With DFT (LDA), we obtain for Y3HfIr4 (P4/mmm) (compare: mixture) a V_0 (LDA) of 18.40 Å^3/atom and an E_form calculated within the LDA of -0.827 eV/atom. Calculations on Heusler CuAuZn2 (Fm-3m) (compare: structure) with DFT (LDA) yield a V_0 (LDA) of 13.45 Å^3/atom and an E_form calculated within the LDA of -0.156 eV/atom. Experiment gives it a volume of 14.26 Å³/atom (diffraction). With DFT (LDA), we obtain for WMnPt6 (P4/mmm) (compare: mixture) a V_0 (LDA) of 14.49 Å^3/atom, an E_form calculated within the LDA of -0.228 eV/atom and a maximum local magnetic moment (LDA) of 3.32 μB. With DFT (LDA), we obtain for YTa2N4 (Cmcm) (compare: mixture) a V_0 (LDA) of 11.26 Å^3/atom and an E_form calculated within the LDA of -1.705 eV/atom.